{"formula": "Th2TaIr5O2", "sg": "I4/mmm", "xc": "r2SCAN", "volume [Å³/atom]": 17}
{"formula": "Zn2SnO3(CO3)", "sg": "P21/m", "xc": "r2SCAN+rVV10", "volume [Å³/atom]": 11}
{"formula": "Y2O2(CN2) (yttrium oxide carbodiimide)", "sg": "Fmmm", "xc": "r2SCAN", "volume [Å³/atom]": 13}
{"formula": "BiNbO3", "sg": "P21", "xc": "r2SCAN+rVV10", "volume [Å³/atom]": 16}
{"formula": "W4Zn3", "sg": "R-3m", "xc": "r2SCAN", "volume [Å³/atom]": 15}
{"formula": "SrCuGaP2", "sg": "P21/c", "xc": "r2SCAN", "volume [Å³/atom]": 19}
{"formula": "Mo7C2", "sg": "Cmc21", "xc": "r2SCAN", "volume [Å³/atom]": 14}
{"formula": "MnNi4", "sg": "I4/m", "xc": "r2SCAN", "volume [Å³/atom]": 11}
{"formula": "Ir2Si3Te3", "sg": "R-3", "xc": "r2SCAN+D4", "volume [Å³/atom]": 21}
{"formula": "LiMnP", "sg": "Pnma", "xc": "r2SCAN", "volume [Å³/atom]": 16}
{"formula": "HfMo3O6", "sg": "P21/c", "xc": "r2SCAN", "volume [Å³/atom]": 12}
{"formula": "CeFeC2", "sg": "Cc", "xc": "r2SCAN", "volume [Å³/atom]": 13}
{"formula": "Co3MoN4", "sg": "I-42m", "xc": "r2SCAN", "volume [Å³/atom]": 11}
{"formula": "MgSe", "sg": "P42/mnm", "xc": "r2SCAN", "volume [Å³/atom]": 27}
{"formula": "Bi2SnTe5", "sg": "R-3m", "xc": "r2SCAN+rVV10", "volume [Å³/atom]": 34}
{"formula": "MgScSbO5", "sg": "P42/mmc", "xc": "r2SCAN+rVV10", "volume [Å³/atom]": 12}
{"formula": "Cr3Ir4MoO20", "sg": "P1", "xc": "r2SCAN", "volume [Å³/atom]": 10}
{"formula": "MnS2", "sg": "R-3m", "xc": "r2SCAN+rVV10", "volume [Å³/atom]": 18, "expt.": "MnS2 (Pa-3): volume = 18.76 Å³/atom (diffraction)"}
{"formula": "Co2TeBr2", "sg": "I-4m2", "xc": "r2SCAN+rVV10", "volume [Å³/atom]": 27}
{"formula": "Al2C", "sg": "R-3", "xc": "r2SCAN", "volume [Å³/atom]": 13}
{"formula": "Sr2Ge2Si", "sg": "P41212", "xc": "r2SCAN", "volume [Å³/atom]": 28}
{"formula": "B6Sb", "sg": "R-3m", "xc": "r2SCAN", "volume [Å³/atom]": 10}
{"formula": "CsFe12Si16O48", "sg": "P1", "xc": "r2SCAN+U+rVV10", "volume [Å³/atom]": 13}
{"formula": "BiIrS3", "sg": "Pnma", "xc": "r2SCAN+rVV10", "volume [Å³/atom]": 20}